DFT results

With PBEsol, we obtain for MgZn3S3Se (Cm) a volume per atom of 20.8 A^3/atom. Calculations on a (001) slab of yttrium phosphide (YP) (Fm-3m) (16.8 Å film) with PBEsol yield a γ_surf of 0.85 J/m2. With PBE, we obtain for GaAlAsSb (P3m1) a theoretical smallest direct gap of 0.185 eV. Calculations on full-Heusler LiPd2Ge with PBEsol yield a theoretical E_gap of 0.00 eV. Measurements on it find a band gap of 0 eV (a metal, no gap).